titanium nitride (TiN), (001)-plane biaxial strain: +1.5% | optPBE-vdW | volume per atom: 9.9 Å³/atom [experimental value: unstrained TiN (Fm-3m): volume 9.51 Å³/atom (diffraction)]
RhPb2 (Fm-3m) | HSE | volume per atom: 23.8 Å³/atom [experimental value: RhPb2 (I4/mcm): volume 21.64 Å³/atom (diffraction)]
ZnMgBaSe$_{3}$ (Cmcm, #63) | GLLB-SC | calculated E$_{g}$: 3.48 eV
AuPd$_{2}$Hf (I4/mmm, #139) | r²SCAN | near-Fermi-level density of states (DOS, window half-width ≈ 0.2 eV): 0.295 states/eV per atom | mean magnitude of the group velocity on the Fermi surface: 6.543 10⁵ m/s
TiTa3Si2 (Fmm2), +1.5% biaxial strain in the (001) plane, other dimensions held | r²SCAN | lowest zone-center optical phonon frequency (negative if imaginary): 108.4 cm-1
Zn$_{3}$HgMgSe$_{5}$ (R3m, #160), at the lattice parameters of MgHgZn$_{3}$S$_{5}$ | HSE | calculated E$_{g}$: 1.70 eV
V$_{3}$ZrC$_{4}$ (Pmm2, #25) | HSE | heat of formation: -0.07 eV/atom
Cd$_{3}$MgS$_{2}$Se$_{2}$ (Fmm2, #42) | LDA | volume per atom: 25.5 Å³/atom
AlGa$_{2}$ScN$_{4}$ (P$\bar{4}$m2, #115), (110)-plane biaxial strain: -1% | GGA-PBEsol | total energy per atom referenced to zero strain: 1.684 meV atom⁻¹ | average of the two in-plane principal stresses (tension taken as positive): -2.104 GPa
hexagonal boron nitride, pressure: 2 GPa | rev-vdW-DF2 | volume per atom: 8.5 Å³/atom [experimental value: BN (P63/mmc) at ambient pressure: volume 9.04 Å³/atom (diffraction)]
Ga$_{5}$PAs$_{3}$Sb (Imm2, #44) | vdW-DF | calculated E$_{g}$ (direct): 0.425 eV
AlRbPH (P6$_{3}$mc, #186) | PET-OMAD-S (machine-learned potential) | heat of formation: -0.47 eV/atom